DFT results

Crystal	Symmetry	Case	Method	Remark	Result	observed
MgInSiSe3	#162	-	r²SCAN+rVV10	-	formation energy from the elements -0.77 eV/atom	-
Rb7NaZn2O6	P-1	-	r²SCAN+rVV10 with independent particles and HSE06's gap, where absorption reaches 1 per μm	by direct transitions alone, 0.06 eV above the indirect gap	photon energy at α = 1 × 10⁴ cm⁻¹ 3.24 eV	-
KInO2 (potassium indium oxide)	#122	-	r²SCAN	-	ρ_calc 4.32 g/cm3; energy relative to competing phases 107 meV/atom; cohesive energy Ec 3.94 eV/atom	-
AgCdScI6 (silver cadmium scandium iodide)	#149	-	r²SCAN+rVV10	-	volume per atom 34.2 Å³/atom	-
GeP2	Pmc21	-	r²SCAN	-	formation energy from the elements -0.01 eV/atom	-
InRhTe2 (indium rhodium telluride)	#164	-	r²SCAN+rVV10	-	formation energy from the elements -0.34 eV/atom	-
MgCN2	P63/mmc	-	r²SCAN	-	high-frequency dielectric constant 3.21; lowest zone-center optical phonon frequency 37 1/cm; highest Γ-point phonon frequency including LO–TO splitting 2286 1/cm	-
LaAcBr2 (lanthanum actinium bromide)	#164	-	r²SCAN+rVV10	-	net magnetization 0.00 μ_B/atom	-
intermetallic SrCaTl6	#123	-	PBEsol, at 300 K with vibrations	-	PBEsol volume at 300 K including vibrational effects 28.78 Å³/atom	-
Ni2ZrSb (nickel zirconium antimonide)	#194	-	r²SCAN	-	formation energy from the elements -0.59 eV/atom	-
LiCu5Br6 (lithium copper bromide)	#156	-	r²SCAN	-	energy separation between the highest and second-highest valence bands at the VBM k-point 0.00 eV; smallest vertical gap to the next band up among states near the conduction band edge 0.54 eV; smallest energy separation to the next band among states near the valence band maximum 0.00 eV; r2SCAN-calculated average conduction-band effective mass parallel to the layers 0.34 m₀	-
Sc2Fe12P7	Pm	-	r²SCAN	-	formation energy from the elements -0.56 eV/atom	-
Ac2Th2O6Te	#129	-	r²SCAN	-	formation energy from the elements -3.74 eV/atom	-
KCuMnS2 (potassium copper manganese sulfide)	#119	-	r²SCAN	-	net magnetization 0.00 μ_B/atom	-
K3CuO (potassium copper oxide)	#221	-	r²SCAN	-	electron DOS mass 0.909 m₀; effective electron mass mn* in the direction of lowest mass 0.414 m₀; maximum directional electron effective mass 0.414 m₀; energy separation to the next conduction band at the CBM 2.41 eV; DOS effective mass md* for holes 10.057 m₀; effective hole mass mh* along the direction of smallest mass 2.593 m₀	-
barium magnesium tetrafluoride	#36	-	r²SCAN+rVV10	without LO-TO splitting	ω_max(Γ) 531 1/cm	-
BiCuOS	P4/nmm	-	HSE06	-	calculated minimum vertical gap between the valence and conduction bands 1.58 eV; calculated electronic band gap Eg with SOC included 1.00 eV; ρ_calc 8.31 g/cm3; energy relative to competing phases -37 meV/atom	band gap 1.07 eV (approximate), band gap 1.1 eV (tetragonal ZrCuSiAs type, powder, 300 K, UV-Vis diffuse reflectance)
RhAsS	#198	-	r²SCAN+rVV10	-	ρ_calc 7.18 g/cm3; energy relative to competing phases 7 meV/atom; cohesive energy Ec 4.75 eV/atom	RhAsS (pyrite type, Pa-3): density 7.22 g/cm³ (298 K, X-ray density)
zircon (ZrSiO4)	-	-	r²SCAN	-	ε(0) 12.4	static permittivity 12 (zircon, ceramic, approximate value)
lithium aluminum hexafluoride	#5	-	PBEsol	without LO-TO splitting	ω_max(Γ) 613 1/cm	-
Ca5Pd6Ge6	Im-3m	-	a learned potential, at 300 K with vibrations, on a structure that the potential relaxed and DFT didn't	-	MLIP atomic volume at 300 K with phonon contributions 19.78 Å³/atom	volume 19.88 Å³/atom (293 K, diffraction)
BaAg2Zn	R-3m	-	r²SCAN	-	net magnetization 0.00 μ_B/atom	-
ScReB2 (scandium rhenium boride)	#62	-	PBE	-	ρ_calc 9.09 g/cm3; energy relative to competing phases -13 meV/atom; cohesive energy Ec 6.77 eV/atom; total DOS at the Fermi energy 0.14 per eV per atom	-
BaGa2Se4	Cccm	-	r²SCAN+rVV10	-	max(⟨me*⟩, ⟨mh*⟩) 1.00 m₀; electron–hole mass asymmetry (larger mean mass divided by smaller) 2.62	-
scheelite-type sodium metaperiodate	#88	-	r²SCAN	without LO-TO splitting	ω_max(Γ) 848 1/cm	highest zone-centre phonon 847.3 cm⁻¹ (powder, 293 K, Raman)
Ba4Ti3GeO12	#38	no spin	r²SCAN+rVV10	-	formation energy from the elements -3.22 eV/atom	-
vanadia	#129	-	r²SCAN+rVV10	or more	maximum directional electron effective mass 50 m₀	-
Li(H2S)(SH)	#12	-	the Bethe-Salpeter equation for an X-ray absorption spectrum (on r²SCAN's bands)	-	BSE absorption cross-section at the first Li K-edge peak 6.700 Mb	-
Hf5Al4	P63/mcm	-	r²SCAN	-	formation energy from the elements -0.37 eV/atom	-
intermetallic CaGa	#221	-	r²SCAN	-	calculated energy gap 0.00 eV	-
intermetallic AuGa9	#155	-	r²SCAN, for the best-conducting or the mean polarisation	-	energy ħω_pl of the lowest plasma resonance (highest-conductivity or mean polarisation) 13.91 eV	-
ZnSiAsP	#24	-	r²SCAN+rVV10	-	volume per atom 20.0 Å³/atom	-